Benchmark for Ho2Au (Pnma)

Volume
- calculated, DFT (r2SCAN): 25.45 Å³/atom
- expt.: 25.34 Å³/atom (diffraction)